Crystal	Symmetry	Case	Method	Remark	Highest Γ-point phonon frequency [cm-1]	experimental value
LiAg2SbS4	I-4, #82	+1% uniaxial strain along [110]	r²SCAN	without LO-TO splitting	364	-
Pt5Au	P4/mmm	-2.4% biaxial strain in the (001) plane	BEEF-vdW	without LO-TO splitting	166	-
Mg4RhCd	P4/mmm	-	r²SCAN	without LO-TO splitting	346	-
InGa4P2Bi3	I-4m2, #119	-	MACE-MPA-0 (machine-learned potential)	without LO-TO splitting	306	-
In7Zn2	P-31m, #162	-	GGA-PBEsol	without LO-TO splitting	136	-
TaZrCrRu	P4mm, #99	on the lattice of TaNbCrRu	HSE	without LO-TO splitting	303	-
Cd2MgSTe2	Cm, #8	-	r²SCAN	without LO-TO splitting	335	-
NbCuIn2	P4/mmm	-	GGA-PBEsol	without LO-TO splitting	230	-
ZnPbSn2P3Sb	P1	+1% biaxial strain in the (100) plane	DFT-LDA	without LO-TO splitting	335	-
D03 Fe3Ge	-	-1.2% uniaxial strain along [111]	GGA-PBEsol	without LO-TO splitting	282	-
Zn6S3Se2Te	P31m, #157	-	PET-OMat-S (machine-learned potential)	without LO-TO splitting	282	-
Li2CaI4	C2/m	-	LC-ωPBE	without LO-TO splitting	320	-
HfSn2Se5Te	Cm, #8	on the lattice of HfPt2Se5Te	r2SCAN+rVV10	without LO-TO splitting	254	-
tetragonal perovskite SrRuO3	I4/mcm, #140	+1% biaxial strain in the (110) plane, other dimensions held	GGA-PBEsol	without LO-TO splitting	642	-
Co2FeSi	Fm-3m	-3.6% uniaxial strain along [001], other dimensions held	MACE-MPA-0 (machine-learned potential)	without LO-TO splitting	319	-
CdZnS2	Pmn21	-	r²SCAN	without LO-TO splitting	321	-
ordered Mg0.5Cd0.5S0.25Se0.75	P3m1, #156	-	HSE	without LO-TO splitting	355	-
ordered MoSi0.5Ge0.5	P2/m, #10	-	PET-OMAD-S (machine-learned potential)	without LO-TO splitting	385	-
Heusler TaRu2Al	-	-	HSE	without LO-TO splitting	310	-
Ti2Ru	P-3m1, #164	-	HSE	without LO-TO splitting	321	-
SiTe2	I-42d, #122	+1.6% uniaxial strain along [001]	r²SCAN	without LO-TO splitting	376	-
ordered SnBeS0.5Se1.5	P3m1, #156	-	r²SCAN	without LO-TO splitting	524	-
BaZrO3	I4/mcm, #140	+4.5% shear strain between [110] and [001]	r2SCAN+D3(BJ)-ATM	without LO-TO splitting	802	unstrained BaZrO3 (cubic perovskite, Pm-3m): highest zone-centre phonon = 516 cm⁻¹ (single crystal, infrared reflectivity with Kramers-Kronig analysis)
ordered Hg2Se0.5S0.5Po	I-4, #82	-	r²SCAN	without LO-TO splitting	224	-
tungstenite (WS2)	P63/mmc, #194	-	r2SCAN+rVV10	without LO-TO splitting	442	highest zone-centre phonon = 438 cm⁻¹ (at 300 K, by infrared reflectance, on a pressed pellet)
HfSiO4	P63mc, #186	-	GGA-PBEsol	without LO-TO splitting	1125	HfSiO4 (I41/amd): highest zone-centre phonon = 1022 cm⁻¹ (powder, Raman spectroscopy)
ordered Hg0.25Zn0.75Se	R3m, #160	-	r²SCAN	without LO-TO splitting	233	-
CrC2	P6/mmm	-	MACE-MPA-0 (machine-learned potential)	not the ground state; without LO-TO splitting	1075	-
Mg2Cd3HgTe6	P3m1, #156	-	PET-OMat-S (machine-learned potential)	without LO-TO splitting	257	-
HfSnO4	Pmn21, #31	-	GGA-PBEsol	without LO-TO splitting	670	-
AuNi2Zn	I-4m2, #119	-	MACE-MPA-0 (machine-learned potential)	without LO-TO splitting	201	-
LaHBrI	R3m, #160	on the lattice of LaFBrI	r2SCAN+D3(BJ)	without LO-TO splitting	851	-